As3Se2 (R-3m) was studied in DFT (r2SCAN) (remark: doubtful: it relaxed to a cell whose proportions differ from the given one's by over 8%), where its softest optical mode frequency at q = 0 (negative if unstable) equals 24.71 cm-1.

CoNiCu (I4mm) was studied in SevenNet-0 (machine-learned potential), where its elastic tensor component C44 equals 82.14 GPa, its ν_VRH equals 0.374, its longitudinal wave velocity of the polycrystalline aggregate equals 5.571 km s⁻¹, its v_t (polycrystal) equals 2.497 km s⁻¹ and its Θ_D (elastic) equals 373.2 K.

Within DFT-PBEsol, β-NaS (+1% equibiaxial strain in (0001)) is found to have a strain energy per atom of 0.599 meV atom⁻¹ and a mean in-plane stress (negative in compression) of 0.727 GPa.

Within DFT-PBEsol, CrRe3Fe2Al2 (Fmmm) (remark: doubtful) is found to have a N(E) within ~0.4 eV of E_F of 0.961 states/eV per atom.

Within PET-OMat-S (machine-learned potential), MgYAgCu (F-43m) is found to have a ΔH_f of -0.2 eV atom⁻¹.

Na2BaSnCl6 (R3) was studied in hybrid DFT (HSE06), where its D_calc equals 2.854 g cm⁻³, its avg. NN distance r_NN equals 2.799 Å, its a-axis length equals 7.366 Å, its lattice parameter c equals 19.12 Å and its avg. NN distance at the Ba site (6 neighbors) equals 3.082 Å.

Within DFT (r2SCAN), Ta2CuAgAl2 (C2/m) is found to have a computed electronic band gap of 0.0 eV.

Within DFT (LDA), NbSn3S8 (P-3m1) (at 0.5 GPa) is found to have a softest optical mode frequency at q = 0 (negative if unstable) of -47.60 cm-1.

Zr2As2S (I4/mmm) was studied in PET-MAD-S 1.6 (machine-learned potential), where its ΔH_f equals -1.0 eV atom⁻¹.

Within DFT-PBEsol, Sc2TiGaO (P4/mmm) is found to have a v_t (polycrystal) of 3.730 km s⁻¹ and a Θ_D (elastic) of 500.4 K.

Within DFT (LDA), ScRuNiAl (F-43m) is found to have a softest optical mode frequency at q = 0 (negative if unstable) of 199.6 cm-1.

TaW2Mo (C2/m) was studied in MS0, where its ΔH_f equals -0.1 eV atom⁻¹.

Within DFT (LDA), D022 NbAl3 (I4/mmm) (-1.6% biaxial strain in the (110) plane) is found to have a N(E) within ~0.2 eV of E_F of 0.159 states/eV per atom and an average Fermi velocity of 2.881 10⁵ m/s.

HfWAu8 (Cmmm) was studied in hybrid DFT (HSE06), where its ΔH_f equals 0.0 eV atom⁻¹.

Within DFT (r2SCAN), Pd4S (P-421c) is found to have an a-axis length of 5.150 Å, a lattice parameter c of 5.616 Å, a D_calc of 10.21 g cm⁻³, an avg. NN distance r_NN of 2.345 Å, a shortest Pd–neighbor distance in the first coordination shell of 2.345 Å and a longest Pd bond length in the first coordination shell of 2.486 Å. Experimentally, it has a = 5.115, c = 5.59 Å (tetragonal, Pd4Se type) and a density of 10.27 g/cm³ (single crystal, 298 K).

Within DFT (LDA), MgAg2SiS4 (I-4) is found to have an atomic volume of 20 A^3/atom.

MgCd2CoO4 (R3m) was studied in LDA+U (remark: not the ground state; doubtful: the gap is so narrow that the bands may be crossed or inverted), where its computed electronic band gap equals 0.1 eV.

Mn3CuN (P-4m2) was studied in optB88-vdW, where its N(E) within ~0.4 eV of E_F equals 0.877 states/eV per atom and its maximum atom-resolved spin moment equals 2.395 μ_B. As measured, Mn3CuN (tetragonal, P4/mmm) has an ordered moment of 2.85 μB (for Mn, Mn I and II sites, approximate).

Within DFT (r2SCAN), ordered GaAs0.8Sb0.2 (I-4m2) is found to have an orientationally averaged effective hole mass (harmonic average) of 0.097 m₀.

NiGeO3 (R-3) was studied in MACE-MPA-0 (machine-learned potential), where its VRH shear modulus G equals 99.59 GPa, its E_VRH equals 257.5 GPa, its elastic tensor component C11 equals 368.8 GPa, its elastic tensor component C12 equals 149.8 GPa, its elastic tensor component C13 equals 123.8 GPa and its elastic tensor component C33 equals 335.4 GPa.

TiNi2Al (P63/mmc) was studied in OFR2, where its N(E) within ~0.2 eV of E_F equals 0.694 states/eV per atom.

Within PBEsol on HSE06 bands with spin–orbit coupling, α-MoTe2 (uniaxial [1-100] strain of +1.5%) is found to have an isotropic average of the electron mobility at T = 300 K of 167.4 cm²/(V s), an electron mobility μ_e in the loading direction at T = 300 K of 137.5 cm²/(V s), a mean electron mobility transverse to the applied stress at 300 K of 182.4 cm²/(V s), a Tr(μ_h)/3 at T = 300 K of 83.50 cm²/(V s), a hole mobility along the stress direction at 300 K of 111.4 cm²/(V s) and an average hole mobility perpendicular to the stress at 300 K of 69.57 cm²/(V s).

Be3Cd5S8 (R3m) was studied in DFT (r2SCAN), where its orientationally averaged effective hole mass (harmonic average) equals 0.515 m₀.

Within DFT-PBEsol, epsilon-CoSi (uniaxial [110] strain of +2.4%) is found to have an atomic volume of 11 A^3/atom.

Within HLE17, PbGe3O8 (P2/m) is found to have a computed electronic band gap of 0.6 eV.

ordered CdSe0.25Te0.75 (Pm) ((001) biaxial strain, ε_∥ = -1.5%, ε_⊥ = 0) was studied in TPSSh, where its computed electronic band gap equals 1.3 eV.

Ca3GeO (Imma) (+1.5% equibiaxial strain in (001)) was studied in DFT (r2SCAN), where its atomic volume equals 21 A^3/atom. Experiment gives unstrained Ca3GeO (Pm-3m) a volume of 21.14 Å³/atom (diffraction).

Within mBEEF, Hf3NbC2N2 (Cmmm) is found to have a computed electronic band gap of 0.0 eV.

Within hybrid DFT (HSE06), ZnSiN2 (R-3m) is found to have a computed electronic band gap of 3.7 eV.

Within hybrid DFT (HSE06), MoNi5 (P-62m) is found to have an atomic volume of 11 A^3/atom.

Within MGGAC, CsNaTa2O6 (Fm-3m) is found to have a CBM effective mass of 0.43 m₀.

La2Sc3P4As (Imm2) (+0.8% biaxial strain in the (010) plane) was studied in DFT (r2SCAN) (remark: without LO-TO splitting), where its ω_max(Γ) equals 317 cm-1.